According to r2SCAN meta-GGA, BaSrTi2O6 (space group Fm-3m) (-0.5% uniaxial strain along [110]) has a D_calc of 5.597 g/cm^3, an average distance from each atom to its closest neighbor of 2.138 Å, a minimum distance from O to its nearest neighbors of 1.975 Å, a distance from oxygen to the furthest atom in its first coordination sphere of 1.981 Å and a mean transverse strain ε_trans of 0.114 %.

At the GGA-PBEsol level, TaNb2BiO10 (space group P-4) shows a D_calc of 6.289 g/cm^3, an average distance from each atom to its closest neighbor of 1.888 Å, a cell length a of 6.997 Å, a c-axis lattice parameter of 3.968 Å and a mean bond length between the Bi site and its 4 nearest neighbours of 1.998 Å.

According to DFT-LDA, CsCu4Se3 (space group P4/mmm) has an atomic volume of 19.5 A^3/atom.

According to GGA-PBEsol, a two-dimensional crystal of VS2 (vanadium disulfide) has a magnetic moment per atom of 0.29 μB/atom.

According to PET-OMAD-S (machine-learned potential), SnCd2Se3 (space group I4/mmm) (-1.2% biaxial strain in the (100) plane) has an E_strained − E_unstrained of 2.168 meV atom⁻¹ and a mean in-plane stress (negative in compression) of -1.228 GPa.

According to SevenNet-l3i5 (machine-learned potential), Fe4Co3Ni (space group Pmm2) (+2% biaxial strain in the (010) plane, other dimensions held) has an E_strained − E_unstrained of 10.74 meV atom⁻¹ and a mean in-plane stress (negative in compression) of 8.172 GPa.

According to DFT-LDA, a two-dimensional crystal of PbS (lead(II) sulfide) has a calculated E_g of 1.96 eV.

At the GGA-PBE level, SiGe (space group Pmm2) (+0.8% biaxial strain in the (001) plane) shows a lowest ω_opt(Γ) (< 0 if imaginary) of 93.25 cm-1.

At the GGA-PBEsol level, TaNbCo6 (space group P4/mmm) (-0.8% biaxial strain in the (001) plane) shows a cell length a of 5.041 Å, a c-axis lattice parameter of 3.622 Å, a D_calc of 11.32 g/cm^3, an average distance from each atom to its closest neighbor of 2.518 Å, a minimum distance from Nb to its nearest neighbors of 2.521 Å and a distance from niobium to the furthest atom in its first coordination sphere of 2.538 Å.

At the rev-vdW-DF2 level, Mo2SeTe3 (space group P3m1) (P3m1 order with 20% unlike pairs) shows a D_calc of 7.455 g/cm^3 and an average distance from each atom to its closest neighbor of 2.676 Å.

According to GGA-PBEsol, a two-dimensional crystal of Zr2VWS8 (remark: not the ground state; doubtful) has a magnetic moment per atom of 0.12 μB/atom.

At the PET-OMat-S (machine-learned potential) level, LaTiGa4 (space group P6/mmm) (remark: without LO-TO splitting) shows a highest-frequency Γ mode without LO–TO splitting of 218 cm-1.

At the PET-MAD-S 1.6 (machine-learned potential) level, GeSi11 (space group Cm) (+1.2% biaxial strain in the (001) plane) shows an E_strained − E_unstrained of 2.998 meV atom⁻¹ and a mean in-plane stress (negative in compression) of 1.948 GPa.

According to GGA-PBEsol, wurtzite magnesium telluride has an atomic volume of 33.4 A^3/atom. Measurements on it find a volume of 32.42 Å³/atom (diffraction).

According to HSE06 hybrid DFT, CoNi5O6 (space group P-3m1) (+2.4% biaxial strain in the (0001) plane) has a magnetic moment per atom of 0.08 μB/atom.

According to GGA-PBEsol, Ag5NiSn2 (space group Pm) (+2.4% biaxial strain in the (100) plane) has a distance from nickel to the furthest atom in its first coordination sphere of 3.195 Å and an out-of-plane strain normal to (100) of -2.604 %.

According to GGA-PBEsol, ZrNbO4 (space group P21/m) has a D_calc of 6.406 g/cm^3, an average distance from each atom to its closest neighbor of 2.045 Å, a cell length a of 6.139 Å, a b-axis lattice constant of 3.544 Å, a c-axis lattice parameter of 6.299 Å and a β (conventional cell) of 110.2 deg.

At the r2SCAN meta-GGA level, Au2CuSn3 (space group Cm) (remark: doubtful) shows an average DOS within approximately ±0.4 eV of the Fermi level of 0.360 states/eV per atom.

At the PBE+U level, spinel CoNi2O4 (space group Fd-3m) shows a formation energy of -1.21 eV atom⁻¹.

At the HSE06@PBE level, ZrO2 (space group Pca21) shows a calculated smallest direct gap of 6.061 eV. In the lab, ZrO2 (monoclinic, P21/c) shows a smallest direct gap of 5.3 eV (electron energy loss spectroscopy).

According to GGA-PBE, a two-dimensional crystal of NbOBrI (+0.75% biaxial strain in its plane) has an ionization potential of 5.51 eV.

At the rVV10 level, 2H-NbS2 (space group P63/mmc) shows a compression modulus of 52 GPa. Measurements on NbS2 (phase not stated) find a bulk modulus of 57 GPa.

According to r2SCAN meta-GGA, InScPI (space group P4mm) (at 3 GPa) has an average DOS within approximately ±0.2 eV of the Fermi level of 0.255 states/eV per atom and a mean Fermi speed of 4.149 10⁵ m/s.

At the GGA-PBEsol level, PbCd6HgSe8 (space group Pm) (+0.5% biaxial strain in the (001) plane) (remark: doubtful: the gap is so narrow that the bands may be inverted) shows a conduction-band effective mass of 0.14 m₀.

At the PBE+D3(BJ) level, AgSbPCl (space group Amm2) (at 4.5 GPa) shows a calculated E_g of 0.00 eV.

According to DFT-LDA, Cu3Au-type Pt3Zn has a Poisson's ratio from the Hill-averaged bulk and shear moduli of 0.354, a longitudinal sound velocity v_l (polycrystalline) of 4.473 km/s, a shear sound speed (polycrystalline) of 2.126 km/s and a θ_D from the mean sound velocity of 293.1 K.

According to GGA-PBEsol, Na6ZnSn2 (space group C2/m) (+2.4% biaxial strain in the (010) plane) has a cell length a of 10.23 Å, a b-axis lattice constant of 5.386 Å, a c-axis lattice parameter of 9.460 Å, a D_calc of 2.838 g/cm^3, an average distance from each atom to its closest neighbor of 3.001 Å and a minimum distance from Zn to its nearest neighbors of 2.582 Å. When Na6ZnSn2 (C2/m) is measured, a = 10.077, b = 5.473, c = 9.316 Å (single crystal, 293 K, single-crystal X-ray diffraction, on the paper's own axes).

According to PBE0, cubic PbTiO3 (space group Pm-3m) (started as Pm-3m) has a calculated smallest direct gap of 3.472 eV.

At the PET-OMat-S (machine-learned potential) level, orthorhombic BaI2 (space group Pnma) shows an atomic volume of 44.4 A^3/atom. Experiment gives it a volume of 42.18 Å³/atom (diffraction).

At the rVV10 level, LaBiN2Br2 (space group Pmm2) (remark: doubtful) shows an average DOS within approximately ±0.2 eV of the Fermi level of 0.424 states/eV per atom.

At the GGA-PBE level, Na2AuP (space group Cmcm) (-0.5% uniaxial strain along [001]) shows a distance from phosphorus to the furthest atom in its first coordination sphere of 2.409 Å and a mean transverse strain ε_trans of 0.121 %.

According to GGA-PBEsol, EuAu2Sn (space group Fm-3m) (+1.2% biaxial strain in the (110) plane) has a mean Fermi speed of 3.191 10⁵ m/s, a maximum site-projected spin moment of 6.607 Bohr magnetons, an E_strained − E_unstrained of 1.801 meV atom⁻¹ and a mean in-plane stress (negative in compression) of 1.049 GPa.